am-InGaZnO4, O atom (bonded to 1 In, 2 Ga and 1 Zn; 3.23 Å from the defect) at an O vacancy holding one H (charge +1; as H on metal; the missing O was bonded to 1 In, 1 Ga and 2 Zn; nearest metals Ga at 2.0 Å, Zn at 2.2 Å, Zn at 2.4 Å, In at 3.0 Å and Ga at 3.1 Å) by DFT (r2SCAN) (remark: not checked against measurements; a learned potential made the glass; without the cell's charged background, about 0.2 eV higher per unit of positive charge; with the core hole its sign may differ) → initial-state O 1s binding-energy shift (relative to its element's mean in the defect-free film) 0.39 eV, initial-state O 1s binding-energy shift (relative to the same atom without the defect) 0.07 eV
amorphous Ta2O5 with 4.7×10¹⁴ OH/cm², reaction O-H* + HfCp2Cl2 → O-Hf(C5H5)Cl2* + CpH (HfCp2Cl2 = dichlorobis(cyclopentadienyl)hafnium), at a gas pressure of 10 Pa, in a 1.27 nm² simulation cell by transition-state theory on rev-vdW-DF2//r2SCAN+rVV10 (remark: this method missed its lab check on sticking probabilities; one patch of a glass that a learned potential made; the slab has a lower form; with estimated vibrations) → log10 of the net rate per site in s⁻¹, ignoring competing reactions (150 °C) -0.4, log10 of the net rate per site in s⁻¹, ignoring competing reactions (250 °C) -0.7, log10 of the net rate per site in s⁻¹, ignoring competing reactions (350 °C) -1.0, log10 of the net rate per site in s⁻¹, ignoring competing reactions (450 °C) -1.2
amorphous In-Zn oxide (In:Zn = 5:1), In atom (bonded to 5 O; to 6 O without the defect; 2.25 Å from the defect) at an O vacancy (charge +2; the missing O was bonded to 3 In; nearest metals In at 2.0 Å, In at 2.3 Å, In at 2.7 Å, In at 3.2 Å and In at 3.3 Å) by DFT (r2SCAN) (remark: not checked against measurements; a learned potential made the glass; without the cell's charged background, about 0.2 eV higher per unit of positive charge; with the core hole its sign may differ) → initial-state In 1s binding-energy shift (relative to its element's mean in the defect-free film) 0.73 eV, initial-state In 1s binding-energy shift (relative to the same atom without the defect) 0.34 eV
sinoite (Si2N2O), (V_O–C_N) defect complex, charge +2, spin 1/2, about C1 symmetry, nucleus: Si with 1 O at 1.62 Å, 2 N at 1.72 Å and 1 C at 1.81 Å, 1.81 Å from the atom with the most spin by r2SCAN on HSE06 geometries → net spin on the atom (in its Voronoi cell) 0.010 electrons
RhAl (space group Pm-3m), suspended 0.96 nm diameter [111]-oriented nanowire, wire stoichiometry Al14Rh14, 28 atoms in the 1D unit cell, temperature 300 K, axial current flow by DFT (r2SCAN) (remark: not checked against measurements) → ballistic conductance 5.05 G₀, ballistic conductance per cross-sectional area 0.546 ×10¹⁵ S/m², ratio to the bulk's ballistic conductance per area 1.30, ratio to the bulk's conductivity (at the same constant relaxation time) 0.400
interstitial H near the interface of amorphous Al2O3 on amorphous InGaZn4O7, 1.1 Å into the amorphous Al2O3 from interface 1, bonded to 1 O at charge +1, bonded to 1 Ga + 1 Zn at charge -1, Fermi level at the VBM of amorphous InGaZn4O7, against H2 molecules by DFT (r2SCAN) (remark: one site in one model; not checked against measurements) → formation energy (charge +1) -2.20 eV
alpha-As2Te3 (space group C2/m), point defect Hf_As, 4i site, CN = 6 (Te), mean d = 2.87 Å by r2SCAN+rVV10 → distance from the Hf atom to its nearest neighbour, Te (charge +1) 2.85 Å, displacement of the Hf atom from the lattice site (charge +1) 0.16 Å
the gas-phase dissociation Co(MeCp)(CO)2⁻ → Co(MeCp)(CO)⁻ + CO by ωB97M-V//ωB97X-D3(BJ) (remark: not checked against measurements; the double hybrid and the other functionals disagree; spin-contaminated) → dissociation energy at 0 K 0.86 eV
aqueous-phase rupture of the Si–O linkage in Si(OSiH3)2(OH)-OSiH3, a cluster mimicking SiO2, by a pair of HF molecules, associative mechanism, 3 additional explicit waters, preformed etchant complex at 1 mol/L by PBE0-D3(BJ)/SMD//B3LYP-D4 (remark: this method missed its lab check; the change with temperature is unreliable) → log10 of the Eyring rate per bond in s⁻¹ (80 °C, 1 mol/L of preassociated etchant) 0.8
bare (110)-oriented molybdenum surface, ordered monolayer of the phosphonic acid C6H7O3P (R-PO(OH)2 → RPO3H* + ½ H2, R = phenyl), grafting density 4.77 molecules/nm², 2 per simulation cell by r2SCAN+rVV10 on rev-vdW-DF2 geometries (remark: not checked against measurements) → reaction energy per molecule (from the uncoated surface and the gas, negative if favourable) -3.46 eV, work function of the uncoated surface 4.76 eV
AlMe2Cl on clean TiC(100), adsorbed as the whole molecule, 0.82 per square nanometre by r2SCAN+rVV10 in VASP (remark: this method missed its lab check) → adsorption energy (against half a free [AlMe2Cl]2 molecule) -1.39 eV
amorphous HfO2 with 6.7×10¹⁴ OH/cm², reaction OH* + Hacac → acac* + H2O (Hacac = acetylacetone (enol)), at a gas pressure of 10 Pa, in a 1.19 nm² simulation cell by transition-state theory on ωB97M-V//r2SCAN+rVV10 (remark: not checked against measurements; one patch of a glass that a learned potential made) → Arrhenius activation energy of desorption of the gaseous product (250 °C) 0.66 eV, log10 of the rate constant of desorption of the gaseous product in s⁻¹ (250 °C) 10.0
surface reaction AlH(CH3)2I* + TiI3* → Ti(CH3)I3* + AlH(CH3)I* on the Al-terminated γ-TiAl(110) surface by harmonic transition-state theory on rev-vdW-DF2 (remark: this method missed its lab check on barriers; only an estimate, as no saddle converged) → log10 of the backward rate constant in s⁻¹ (300 °C, per site at unit coverages) 9.8
C (space group Fd-3m), interstitial Zn, charge -1, 1 unpaired electron, no free-carrier scattering, 1e20 defects/cm³ by r2SCAN + T-matrix and Boltzmann transport (remark: this method missed its lab check on dopants that give free carriers; leaves out scattering by the defect's spin or reorientation) → reduction of the lattice thermal conductivity at 300 K 81 %, added thermal resistivity at 300 K 1.8 m K/kW
loss of CO⁺ from gaseous CoH(CO)2⁺ to leave neutral CoH(CO) by ωB97M-V//ωB97X-D3(BJ) (remark: not checked against measurements) → dissociation energy at 0 K 7.56 eV
GeO2/Ge(001) (model 2), mean line of the regular Ge atoms inside the Ge in a stack by HSE06 ΔSCF (remark: one small model of the interface) → difference of the Ge 2p binding energy from that of gaseous GeH4 (the solid's counted from the valence band maximum of Ge, and the gas's from the vacuum level) -7.54 eV
5-layer MoSe2 slab with the stacking sequence AbA BcB AbA BcB AbA, stacking sequence read from the bottom up, capital letters denote anions by r2SCAN+rVV10 (remark: not checked against measurements) → mean electrostatic potential at layer 2's atoms minus layer 1's (from the bottom) -38.3 mV, electron transfer upward from layer 1 to layer 2 1.42 ×10¹² cm⁻², mean electrostatic potential at layer 3's atoms minus layer 2's (from the bottom) 46.2 mV, electron transfer upward from layer 2 to layer 3 -1.54 ×10¹² cm⁻², mean electrostatic potential at layer 4's atoms minus layer 3's (from the bottom) -46.2 mV, electron transfer upward from layer 3 to layer 4 1.54 ×10¹² cm⁻²
amorphous Ga-Zn oxide (Ga:Zn = 2:1), O atom (bonded to 3 Ga; 3.11 Å from the defect) at an O vacancy (charge +2; the missing O was bonded to 1 Ga and 2 Zn; nearest metals Ga at 1.9 Å, Zn at 2.9 Å, Ga at 2.9 Å, Zn at 3.0 Å and Zn at 3.1 Å) by HSE06 on r2SCAN geometries (remark: such values missed their lab check; a learned potential made the glass; the sign means little, as η is near 1) → quadrupole coupling C_Q of ¹⁷O 4.61 MHz
Ru (0001), bare, reaction Ti(NMe2)4 → Ti(NMe2)3* + NMe2* (Ti(NMe2)4 = tetrakis(dimethylamido)titanium) at a full inhibitor layer of aniline (bound by aniline → C6H6N* + ½ H2; 1.9 per nm²), slab cell with a surface area of 1.57 nm² by rev-vdW-DF2//r2SCAN+rVV10 (remark: not checked against measurements) → reaction energy (from the separated reactants to the adsorbed products) -0.33 eV
gas-phase dissociation AlMe(OEt)⁺ → AlMe⁺ + OEt by ωB97M-V//ωB97X-D3(BJ) (remark: not checked against measurements; a structure keeps a stray imaginary mode) → dissociation energy at 0 K 4.71 eV
the Si vacancy on Si-terminated C40 NbSi2(10-10), top atoms shifted to the lowest form found in the cut's own cell by DFT (r2SCAN) (remark: this method missed its lab check on pure metals' adatoms) → migration barrier (along [010]) 0.96 eV, activation energy of diffusion, formation plus migration (along [010], stoichiometric crystal at 300 °C) 1.32 eV, migration barrier (across [010]) 2.40 eV, activation energy of diffusion, formation plus migration (across [010], stoichiometric crystal at 300 °C) 2.75 eV
Pt (space group Fm-3m), point defect B_i, most favorable site, B 6-fold coordinated to Pt, μ_B referenced to B2H6 consumed and H2 formed by PBEsol on rescaled r2SCAN geometries (remark: the same calculation in r2SCAN missed its lab check on heats of solution; run without spin, though r2SCAN would give the crystal moments) → solution energy (without zero-point energy) -0.14 eV, solution energy (with zero-point energy from r2SCAN) -0.46 eV
Ge-I, point defect Te_Ge, q = +2, without phonon-carrier scattering by HSE06 (partly with r2SCAN force constants) + T-matrix and Boltzmann transport (remark: the same calculation in r2SCAN missed its lab check on dopants that give free carriers; from a small supercell, whose images affect the defect strongly) → threshold defect concentration (lowering the lattice thermal conductivity at 300 K by 10%) 2.2e+19 cm⁻³, threshold defect concentration (lowering the lattice thermal conductivity at 300 K by 50%) 3.9e+20 cm⁻³
gaseous C2H, name: ethynyl radical by binary-encounter-Bethe (BEB) theory on Hartree-Fock orbitals with an ωB97M-V threshold (remark: not checked against measurements) → electron energy at the peak of the ionization cross section 74 eV
Cu (111), bare, inhibitor layer of 1-octanethiol (bound by OctSH → C8H17S* + ½ H2), slab cell with a surface area of 1.48 nm² by r2SCAN+rVV10 (remark: this method missed its lab check on layers' densities and losses) → reaction energy per added molecule (from 4 to 4.7 per nm²) -1.42 eV, reaction energy per added molecule (from 4.7 to 5.4 per nm²) -1.61 eV, reaction energy per added molecule (from 5.4 to 6.1 per nm²) -2.42 eV, reaction energy per added molecule (from 6.1 to 6.7 per nm²) 2.52 eV
Co (space group P63/mmc), (0001)-oriented surface, 15.9 Å thick slab, relaxed (1×1) surface, cleaved between atomic layers 1.98 Å apart by DFT (PBEsol) → work function 5.14 eV; vs experiment: Co (hcp, P63/mmc): work function 5.1 eV ((0001) face, 300 K, photoemission)
t-phase HfO2 (P42/nmc) with 12.5% Y (cation-site basis) and 3.12% compensating O vacancies (O-site basis), in-plane lattice fixed to the polar phase's (111) plane at +2% biaxial strain, most stable orientation of this phase, one Hf28Y4O62 special quasirandom structure by r2SCAN+rVV10 (remark: the tetragonal cell is distorted, and is tetragonal only on average) → density 9.657 g/cm³, effective polar phonon frequency 222 cm-1
gaseous Nb(O)H3⁻, doublet, anion of: trihydridooxoniobium by ωB97X-D3(BJ) → lowest Hirshfeld spin population on one H atom 0.01, highest Hirshfeld spin population on one H atom 0.03
gas-phase reaction Bi(iPr)3 → Bi(iPr)2 + iPr by a collision-limit estimate on PBE0-D3(BJ) (remark: not checked against measurements) → log10 of an upper bound on the high-pressure rate constant in s⁻¹ (200 °C) 0.8, log10 of an upper bound on the high-pressure rate constant in s⁻¹ (300 °C) 4.1, log10 of an upper bound on the high-pressure rate constant in s⁻¹ (400 °C) 6.5
amorphous In-Ga-Zn oxide (In:Ga:Zn = 4:2:3), O atom (bonded to 1 In and 3 Zn at 1.92 to 2.16 Å), defect-free, quenched sample 6 by HSE06 on r2SCAN geometries (remark: such values missed their lab check; a learned potential made the glass; the sign means little, as η is near 1) → quadrupole coupling C_Q of ¹⁷O -1.82 MHz
WSi2N4 (monolayer, freestanding) with W in place of one inner N atom by r2SCAN+rVV10 + SOC (remark: such values missed their lab check) → transition level above valence band (-1/-2) 2.81 eV, transition level below conduction band (-1/-2) -0.58 eV, transition level relative to the vacuum level (-1/-2) -2.40 eV
reaction WF4(NH2)(g) + e⁻ → WF4(g) + NH2⁺(g) + 2e⁻ by B2GP-PLYP-D3(BJ)//ωB97X-D3(BJ) (remark: not checked against measurements) → thermochemical threshold energy at 0 K 14.74 eV